ZrO2 (Ccce), Nb substitutional on Zr, biaxial ε_∥ = +1.5% on (110), doping level 1/8
functional: PBE
total spin moment per cell: 1 μ_B

PtPdTe2Se2 (Pm), freestanding sheet, 1 layer thick
functional: MACE-MPA-0 (machine-learned potential)
remark: doubtful: it includes the strain energy of another functional's geometry
E_f: -0.3 eV/atom

FeCu (P4/mmm)
functional: PBE
density of states N(E) averaged over approximately E_F ± 0.2 eV: 0.865 states/eV per atom
mean magnitude of the group velocity on the Fermi surface: 3.764 10⁵ m/s
spin polarization P close to the Fermi level: -65.81 %
largest local spin magnetic moment μ_spin: 2.744 μ_B
expt.: Fe0.5Cu0.5 (alloy, Fm-3m): ordered moment = 2.35 μB (for Fe, low-temperature saturation magnetization)

WSSe (P-3m1), freestanding sheet, 4-layer-thick film
functional: optB88-vdW
electron affinity (EA): 3.9 eV

TiTaAl6 (Cmmm), neutral vacancy on the Al sublattice (site 2 of 3), calculated in a cell of 32 atoms
functional: PBEsol
density of states N(E) averaged over approximately E_F ± 0.4 eV: 0.442 states/eV per atom

PbFCl-type BiOBr, freestanding sheet, 1 layer thick
functional: r2SCAN
remark: doubtful: it includes the strain energy of another functional's geometry
E_f: -1.3 eV/atom

NbWCr2N2 (P4mm)
functional: PBE
atomic volume: 11 Å³/atom

TaRu2Al(110) slab (P4/mmm), film thickness 8.7 Å
functional: PBEsol
E_vac − E_F: 4.7 eV

In4TeSe2S (P3m1), Cl substituting for Se (site 2 of 2), 1 in 8
functional: PBE+D3(BJ)
substitution energy: 0.2 eV

La2Zn6SnGe2 (Amm2)
functional: vdW-DF2
E_f: -0.3 eV/atom

VPtSe2Te2 (Pm), P substitutional on Se (next to 2 Pt and 1 V), 1-in-8 replacement
functional: PBE+D3(BJ)
density of states N(E) averaged over approximately E_F ± 0.4 eV: 0.483 states/eV per atom
spin polarization P close to the Fermi level: 41.80 %
total spin moment per cell: 3.827 μ_B
largest local spin magnetic moment μ_spin: 1.058 μ_B

LiSbSe2(010) slab (Cm), film thickness 5.7 Å
functional: PBE
electron affinity (EA): 4.3 eV

zinc-blende InP (F-43m), (110) surface, 10.5 Å film
functional: PBE+D3(BJ)
ionisation energy: 5.3 eV
expt.: ionisation energy = 5.69 eV ((110) face, photothreshold)

NaYS2(11-20) slab (R-3m), film thickness 6.0 Å
functional: PBE0@PBE
electron affinity (EA): 2.0 eV

ordered WSi1.5Ge0.5(010) slab (Amm2), film thickness 6.9 Å
functional: PW91
remark: doubtful
density of states N(E) averaged over approximately E_F ± 0.2 eV: 0.633 states/eV per atom

Zn2Sn3O8 (P63mc), Ga substitutional on Zn (4-fold site), 1-in-4 replacement
functional: r2SCAN
lattice constant a: 6.294 Å
unit-cell edge length c: 9.355 Å
average bond length at the dopant site (4 nearest neighbors): 1.947 Å
atomic volume change ΔΩ/Ω_0: 1.457 %

Si4GeC3 (P-43m), N substitutional on Ge, 1-in-4 replacement
functional: PBEsol
substitution energy: -4.8 eV

ordered ZnS0.5Se0.5(11-20) slab (P3m1), film thickness 5.8 Å
functional: HSE06@PBE
calculated bandgap energy: 3.6 eV

NaLiCO3 (C2/m)
functional: PBE+D4
CBM effective mass: 0.69 m0

Co5NiP3 (Amm2)
functional: PET-OMat-S (machine-learned potential)
bulk modulus K: 208 GPa

TiSi (Cmmm), Zr substitutional on Ti, 1-in-16 replacement
functional: r2SCAN
density of states N(E) averaged over approximately E_F ± 0.4 eV: 0.557 states/eV per atom

ordered Sn0.25Si0.75(11-20) slab (R3m), H-terminated 12.2 Å slab
functional: r2SCAN
E_surf with the bulk solid and H2 molecules as reference states: 0.083 J/m²

Zn2Cd2S3Se (Amm2)
functional: r2SCANh
calculated bandgap energy: 2.1 eV

Sn3Se2Te(11-20) slab (P-3m1), film thickness 6.5 Å
functional: r2SCAN
average nearest-neighbor distance: 2.888 Å
slab thickness between the outermost nuclei: 4.401 Å
shortest interatomic distance: 2.794 Å

Sn3Se2S4 (P-1), freestanding sheet, 2-layer-thick film
functional: HSE06@PBE
calculated lowest direct bandgap: 1.952 eV

YTi2Ga4(101) slab (I4/mmm), film thickness 12.5 Å
functional: LDA
density of states N(E) averaged over approximately E_F ± 0.2 eV: 0.821 states/eV per atom

Pb2HfTiO6 (Pmm2)
functional: PBE0
calculated max. energy gap near E_F: 4.297 eV
calculated HOMO-LUMO gap: 4.297 eV

Heusler FeCo2In
functional: PBEsol
total magnetic moment per atom: 1.3 μ_B/atom

SnSiO4 (Cmmm), N substituting for O (3-fold site), 1 in 16
functional: PBE
remark: doubtful
calculated max. energy gap near E_F: 0.771 eV

TiIn3O6 (R3)
functional: PBE
D_calc: 6.374 g cm⁻³
average nearest-neighbor distance: 2.075 Å
lattice constant a: 5.507 Å
unit-cell edge length c: 14.53 Å
mean bond length at the In site for 6-fold coordination: 2.253 Å
mean bond length at the Ti site for 6-fold coordination: 2.048 Å

SnGeSi (C2/m)
functional: PBEsol
lattice constant a: 13.79 Å
lattice parameter b: 4.118 Å
unit-cell edge length c: 5.892 Å
D_calc: 4.809 g cm⁻³
average nearest-neighbor distance: 2.463 Å
lattice parameter β (conventional cell): 115.1 degrees

α-SnO (P4/nmm), freestanding sheet, 2-layer-thick film
functional: LDA
cleavage energy: 0.5 J/m²